Computed values

When H4 Pd1 Sr1 (Immm, #71) (+3% shear strain between [001] and [100]) is calculated with r2SCAN, the mean distance to the nearest neighbour is 1.807 Å, the shortest distance from H to its first shell of neighbours is 1.632 Å and the longest distance from H to its first shell of neighbours is 1.632 Å.
When Au1 H1 S1 (P-1, #2) is calculated with SCAN+rVV10, the energy of formation is -0.11 eV/atom.
We ran PET-OMat-S (machine-learned potential) on MoAl2Cu (P4/mmm) (remark: without LO-TO splitting) and found that its top optical phonon is 312 cm-1.
When InAl3As4 (Pmm2) is calculated with GFN1-xTB (tight binding), the volume is 22.6 Å³/atom.
When Au2 In3 (P-3m1, #164) is calculated with HSE06, the energy of formation is -0.19 eV/atom.
When Ge1 Hg2 P4 Si1 (I-4, #82) is calculated with HSE06, the mean electron mass is 0.10 m_e.
We ran r²SCAN+D3(BJ) on AlTe (C2/m) and found that its volume is 31.4 Å³/atom.
We ran PET-OMat-S (machine-learned potential) on Ruddlesden-Popper Sr₂TiO₄ (I4/mmm, #139) (+1.2% shear strain between [110] and [001]) and found that its energy relative to the unstrained cell is 0.466 meV/atom and its shear stress is 0.873 GPa.
We ran PBEsol on TiTaNb2W4 (C2/m) and found that its energy of formation is -0.04 eV/atom.
We ran HISS on Pd5Ag3 (Cmmm) (+1.6% uniaxial strain along [010]) and found that its calculated band gap is 0.00 eV.
We ran PBEsol on Ga3 Zn1 Zr2 (R-3m, #166) and found that its elastic constant C33 is 254.8 GPa, its elastic constant C44 is 87.95 GPa, its Drude plasma energy (mean over directions) is 2.468 eV, its Drude plasma energy (in the basal plane) is 2.536 eV, its Drude plasma energy (along c) is 2.327 eV and its resistivity times mean free path, ρλ (mean over directions) is 24.46 10⁻¹⁶ Ω m².
When La2 O6 Sc1 Y1 (P-6m2, #187) is calculated with vdW-DF3-opt2, the bulk modulus is 107 GPa.
We ran PET-OMat-S (machine-learned potential) on C4 Pb1 Si4 Sn1 (P3m1, #156) and found that its volume is 14.9 Å³/atom.
When Al2 Cu2 Ir1 Ni1 W2 (P-4m2, #115) is calculated with BLYP (remark: doubtful: it includes the strain energy of another functional's geometry), the energy of formation is 0.00 eV/atom.
We ran PET-OMAD-S+D3(BJ) (machine-learned potential) on MgCdHg2Se4 (I-42m) (+1.6% uniaxial strain along [100], other dimensions held) (remark: without LO-TO splitting) and found that its top optical phonon is 281 cm-1.
We ran MACE-MPA-0 (machine-learned potential) on Na1 Ni1 S4 Ti1 (Cm, #8) (at 2.5 GPa) (remark: without LO-TO splitting) and found that its top optical phonon is 369 cm-1.
When C1 Si5 Y8 (I-4, #82) is calculated with HSE06, the volume is 23.2 Å³/atom.
When Al2 As5 B1 Ga1 In1 (Cm, #8) is calculated with r2SCAN, the volume is 21.8 Å³/atom.
When BaPdTe (I41md) is calculated with PBEsol, the lattice constant a is 4.592 Å, the lattice constant c is 16.12 Å, the density is 7.259 g/cm³, the mean distance to the nearest neighbour is 2.944 Å and the mean distance from Pd to its 3 nearest neighbours is 2.669 Å.
We ran r2SCAN on rhombohedral ErOF and found that its volume is 12.9 Å³/atom.
We ran PBEsol on GaAl2P2As (I-4m2) and found that its transverse speed of sound in a polycrystal is 3.648 km/s and its elastic Debye temperature is 436.8 K.
We ran SG4 on Ag4 In4 Ti1 Zr3 (P-43m, #215) and found that its volume is 21.6 Å³/atom.
When Au4 S1 Se1 Te2 (Cm, #8) is calculated with PET-MAD-S 1.6 (machine-learned potential), the volume is 26.0 Å³/atom.
When Ga1 La1 Rh1 (C2/m, #12) is calculated with r2SCAN, the energy of formation is -0.82 eV/atom.
When IrRhCdGa (F-43m) is calculated with PET-OMAD-S (machine-learned potential), the energy of formation is -0.22 eV/atom.
When kotulskite (PdTe) (P63/mmc) (-2.25% uniaxial strain along [0001]) is calculated with r2SCAN, the lowest optical phonon at the zone centre (negative if imaginary) is 65.55 cm⁻¹.
We ran PBEsol on Zr2GaC (R-3m) and found that its elastic constant C13 is 75.56 GPa, its elastic constant C33 is 214.9 GPa, its elastic constant C44 is 78.92 GPa, its Drude plasma energy (mean over directions) is 4.082 eV, its Drude plasma energy (in the basal plane) is 4.631 eV and its Drude plasma energy (along c) is 2.665 eV.
We ran PBEsol0 on AlGeP (P3m1) and found that its calculated smallest direct gap is 2.458 eV.
We ran PET-MAD-S 1.6+D3(BJ) (machine-learned potential) on beta-white P (at 0.5 GPa) (remark: without LO-TO splitting) and found that its top optical phonon is 623 cm-1. Measurements on P (orthorhombic A17 black phosphorus, Cmce) at ambient pressure find a highest zone-centre phonon of 467 cm⁻¹ (Raman).
We ran r2SCAN on Cs2 Na1 Se4 Ta1 (I-42m, #121) and found that its static permittivity is 7.5.
When Ba2Y2Ag2SeS5 (Cm) is calculated with TM, the mean electron mass is 0.46 m_e.
We ran PBEsol on Ga1 Pd1 (Pm-3m, #221) and found that its volume is 14.4 Å³/atom. Experiment gives Ga1 Pd1 (P213) a volume of 14.68 Å³/atom (295 K, diffraction).